Calculated properties

| crystal | space group | system | method | remark | result | measured |
|---|---|---|---|---|---|---|
| DyVO3 | Pnma | - | r2SCAN meta-GGA | 4f moments left out; the magnetic order is undecided | largest local moment 1.50 Bohr magnetons | ordered moment 7.8 μB (single crystal, for Dy, 6 K, single-crystal neutron diffraction) |
| InSc2S4 | Fd-3m | - | r2SCAN meta-GGA | - | total magnetic moment per atom 0.0 μB per atom | - |
| kesterite ZnAg2GeS4 | I-4 | - | AMSET without the carriers' screening of phonons (r²SCAN's bands fitted to HSE06's, with spin-orbit coupling) | - | ratio of POP to total scattering rate for electrons in the pristine crystal at T = 600 K 92 %; n-type power factor anisotropy at 600 K (AMSET, best-axis peak over worst-axis value at the same doping) 1.0; AMSET-calculated best-axis power factor (PF) at 600 K, maximized over electron concentration 4.4 μW/(cm K²); n-type electrical conductivity from AMSET at a carrier density of 10¹⁹ cm⁻³ and T = 600 K 111 S/cm; μ_n from AMSET at 600 K and 10¹⁹ electrons/cm³ 69 cm² V⁻¹ s⁻¹ | - |
| CdCN2 | R-3m | - | r2SCAN meta-GGA | - | D_calc 4.72 g cm⁻³; decomposition energy (negative if stable) -3 meV per atom | - |
| ZrGeO4 | I41/amd | - | DD-r²SCANH with spin-orbit coupling | - | calculated E_g 7.3 eV | - |
| SnCdSbP | Cc | - | HSE06 hybrid DFT | - | calculated E_g 0.5 eV | - |
| BeZn3Se4 | I-42m | - | r2SCAN meta-GGA | - | ΔH_f -0.9 eV atom⁻¹ | - |
| (22-1) MoGaO3 surface | C2/c | - | r²SCAN+U | - | surface formation energy 1.3 J m-2 | - |
| Ga9Co2Dy3 | Immm | - | r2SCAN meta-GGA | - | D_calc 8.60 g cm⁻³; decomposition energy (negative if stable) 23 meV per atom; electronic DOS g(E_F) 0.19 per eV per atom | - |
| (100) gamma-Nb4N3 surface | - | - | DFT (PBEsol) | - | work function φ 3.2 eV | - |
| Sc4SbTe4 | C2/m | - | r²SCAN+rVV10 | - | D_calc 5.44 g cm⁻³; decomposition energy (negative if stable) 6 meV per atom; cohesive energy (E_coh) 4.67 eV atom⁻¹; electronic DOS g(E_F) 0.30 per eV per atom | - |
| Au2BaGeS4 | I222 | - | AMSET (on HSE06's bands) | - | μ_n (photodiode) 40.5 cm² V⁻¹ s⁻¹; μ_p in the photodiode 20.7 cm² V⁻¹ s⁻¹ | - |
| ZrIr2Si | Cmcm | - | r2SCAN meta-GGA | - | D_calc 13.49 g cm⁻³; decomposition energy (negative if stable) 35 meV per atom; cohesive energy (E_coh) 7.14 eV atom⁻¹; electronic DOS g(E_F) 0.56 per eV per atom | - |
| HgIn2O4 | Fd-3m | - | r2SCAN meta-GGA | - | total magnetic moment per atom 0.0 μB per atom | - |
| DySnO3Cl | C2/m | - | r²SCAN+rVV10 | - | D_calc 6.33 g cm⁻³; decomposition energy (negative if stable) 46 meV per atom | - |
| Sn3KAs3 | Pnma | - | HSE06 hybrid DFT | - | calculated E_g 0.9 eV | - |
| Tl2GeS3 | P-1 | - | AMSET without the carriers' screening of phonons (r²SCAN's bands fitted to HSE06's, with spin-orbit coupling) | - | μ_p at 600 K from AMSET 3 cm² V⁻¹ s⁻¹; AMSET power factor S²σ at optimal hole doping at 600 K 4.7 μW/(cm K²); p-type Seebeck coefficient S (10¹⁹ cm⁻³, 600 K, AMSET) 480 μV K⁻¹; maximum p-type thermoelectric figure of merit at 600 K (assumed κ_L) 0.25; hole mobility μ_h at 600 K along the second-highest-mobility axis (AMSET) 3 cm² V⁻¹ s⁻¹; intrinsic hole–polar-phonon scattering rate at 600 K 521.4 per ps | - |
| Ac5Sb4Te | Immm | - | Meep, on r²SCAN+rVV10 | - | WGP extinction ratio at 193 nm 16.0 dB; WGP transmittance at 193 nm 29 % | - |
| MnNiCuO4 | Imma | - | r²SCAN+U, with HSE06's ε∞ | - | highest optical phonon frequency for q → 0 including the nonanalytic term 710 cm⁻¹; static birefringence 1.53 | - |
| MoZrO5 | C2/c | - | HSE06 hybrid DFT | - | volume per atom 17 Å³/atom | - |
| AlIrSr2 | R3m | - | rev-vdW-DF2 | - | volume per atom 32 Å³/atom | - |
| Cr3SiB4 | Pmmm | - | r2SCAN meta-GGA | - | total magnetic moment per atom 0.0 μB per atom | - |
| BiNiHf | F-43m | - | r²SCAN+rVV10 | - | modulus of elasticity in shear 42 GPa; tensile modulus 113 GPa | - |
| Hf2La2O7 pyrochlore | - | - | DFT-LDA | - | modulus of elasticity in shear 97 GPa; tensile modulus 248 GPa | - |
| WFe2O6 | Pbcn | - | derived from displacements and Berry phases for the dielectric response (r²SCAN+U) | - | lowest polar transverse optical phonon frequency ω_TO 39 cm⁻¹ | - |
| TiAlN2 | R-3m | - | linear response in r²SCAN | - | electron-phonon coupling constant λ 0.49 | - |
| HfSrGeO5 | C2/c | - | BSE on r²SCAN | - | O K-edge linear dichroism 2.45 Mb; Bethe-Salpeter exciton binding energy E_b of the first O 1s absorption peak 1.4 eV | - |
| CsGaBr4 | Pnma | (001) surface | r2SCAN meta-GGA | - | surface formation energy 0.1 J m-2 | - |
| SrHf(BO3)2 | R-3 | - | PBE0 | - | total magnetic moment per atom 0.0 μB per atom | - |
| brannerite-type MgV2O6 | C2/m | - | r2SCAN meta-GGA | - | D_calc 3.65 g cm⁻³; decomposition energy (negative if stable) 13 meV per atom; cohesive energy (E_coh) 5.78 eV atom⁻¹ | - |
| monteponite (CdO) | - | - | r2SCAN meta-GGA | - | TDDFT absorption depth at 30.4 nm 8.5 nm; TDDFT absorption depth at 58.4 nm 11.5 nm; reflectivity at 30.4 nm (TDDFT) 2.03 %; reflectivity at 58.4 nm (TDDFT) 5.95 % | - |
| Sc3Ir2Cu | P-3m1 | - | r2SCAN meta-GGA | - | middle principal plasma frequency normalised by the highest 0.95; planar-surface α_s 42 %; light transmittance τ_v of a layer of thickness 10 nm under daylight illumination 36 %; LSPR quality factor −ε′/ε″ (λ = 633 nm) 0.47; reflectance at 633 nm 58 %; reflectance contrast between polarisations at 633 nm 1 points | - |